Zr7Be2Te2 (space group Imm2, No. 44) by DFT (r2SCAN) -> V/N 21.1 Å³/atom
PrCrGe3 (space group P6_3/mmc, No. 194) by DFT (PBE) -> V/N 19.1 Å³/atom; vs observed: volume 18.63 Å³/atom (295 K, diffraction)